Simulation summary

Formula; Space group; System; Method; Remark; Result; expt.
tetragonal AlTaNi2; P4/mmm, No. 123; -; DFT-PBEsol; -; B0 199 GPa; -
monoclinic PdMoS4; P21/c, No. 14; -; LAK; doubtful: it includes the strain energy of another functional's geometry; enthalpy of formation -0.35 eV per atom; -
V2Ru; P-3m1; -; SevenNet-l3i5 (machine-learned potential); -; volume per atom 13.5 A^3/atom; -
monoclinic SnY2Te4; Cm, No. 8; under 0.5 GPa; DFT-HSE06; -; "unit-cell parameter a 15.78 Å; b lattice parameter 4.370 Å; lattice constant c 7.900 Å; mass density 5.541 g/cc; mean nearest-neighbour distance 3.025 Å; smallest first-neighbour distance of yttrium 3.015 Å"; -
monoclinic HfSeTe; C2, No. 5; -; r²SCAN+D3(BJ); -; "mass density 7.344 g/cc; mean nearest-neighbour distance 2.657 Å; unit-cell parameter a 12.95 Å; b lattice parameter 7.332 Å; lattice constant c 3.839 Å; ∠(a, c) of the conventional cell 107.2 deg"; -
orthorhombic MoHf2C2N; Imm2, No. 44; -; MS-PBEl; doubtful: it includes the strain energy of another functional's geometry; enthalpy of formation -0.83 eV per atom; -
monoclinic CrSbS2; C2/m, No. 12; -; DFT-r2SCAN; -; "unit-cell parameter a 6.023 Å; b lattice parameter 3.478 Å; lattice constant c 8.262 Å; mass density 4.705 g/cc; mean nearest-neighbour distance 2.470 Å; ∠(a, c) of the conventional cell 104.0 deg"; -
tetragonal HgZnCuBSe4; I-4, No. 82; uniaxial [100] strain of +1%, laterally clamped; LC-ωPBE; -; calculated electronic band gap 5.75 eV; -
tetragonal GaHg2AgTe4; I-42m, No. 121; under biaxial strain of -2.25% in the (001) plane, other dimensions fixed; revPBE0; -; calculated minimum direct energy gap 1.302 eV; -
tetragonal Al4PtNiCo4Ir2Ti4; I-42m, No. 121; uniaxial strain ∥ [001]: +2%; DFT-PBEsol; -; "density of states within about 0.4 eV of the Fermi energy 0.646 states/eV per atom; spin polarization near EF 14.07 %; maximum spin magnetic moment on a single atom 0.728 μ_B; energy difference ΔE with respect to the unstrained lattice 0.736 meV/atom; uniaxial stress (tension positive) 0.905 GPa"; -
CeLi2In; Fm-3m; -; DFT-PBEsol; -; "mass density 5.405 g/cc; mean nearest-neighbour distance 2.993 Å; unit-cell parameter a 6.913 Å; average nearest-neighbor distance at the 8-coordinate Li site 2.993 Å"; -
tetragonal CuScZr; P4/nmm, No. 129; -; DFT-r2SCAN; -; volume per atom 19.6 A^3/atom; -
orthorhombic GaRh2As; Pmc21, No. 26; -; DFT-r2SCAN; -; volume per atom 15.3 A^3/atom; -
tetragonal Ir2ScHf; P42/mmc, No. 131; uniaxial [100] strain of +3.6%, laterally clamped; DFT-HSE06; -; calculated electronic band gap 0.00 eV; -
SrRuO3; Imma; +2% biaxial strain in the (010) plane; PET-OMat-S (machine-learned potential); -; volume per atom 12.8 A^3/atom; unstrained SrRuO3 (Pnma): volume = 12.08 Å³/atom (diffraction)
C22F14; P21/c; -2% biaxial strain in the (010) plane; HSE06+D3; -; "longest F–X distance (X = first-shell neighbor) 1.337 Å; lattice strain perpendicular to the (010) planes 3.230 %"; -
orthorhombic Sn2SSe; Pmc21, No. 26; -; r²SCAN+rVV10; -; volume per atom 26.0 A^3/atom; -
trigonal Bi2ThLi2; P-3m1, No. 164; under 2 GPa; TM; -; volume per atom 26.2 A^3/atom; -
trigonal Hg2Cd2STe3; P3m1, No. 156; +0.5% isotropic strain within the (0001) plane; PBE0-1/3+SOC; -; calculated electronic band gap 1.08 eV; -
4H-germanium; -; uniaxial strain ∥ [0001]: +3%; DFT (LDA); -; calculated electronic band gap 0.00 eV; -
beta-beryllium oxide; -; -; SCAN; -; "harmonic mean of the directional hole effective masses 1.201 m_0; median energy of optical excitations 15.21 eV"; -
tetragonal Sn3In; I-42d, No. 122; -; AM05; -; enthalpy of formation 0.01 eV per atom; -
Ti3Ni2Si3Ge; Cm; -; r²SCAN-L; -; density of states within about 0.2 eV of the Fermi energy 0.481 states/eV per atom; -
triclinic C18H12N6NiS4; P-1, No. 2; under 1 GPa; rVV10; -; volume per atom 11.7 A^3/atom; C18H12N6NiS4 (P-1) at ambient pressure: volume = 12.44 Å³/atom (100 K, diffraction)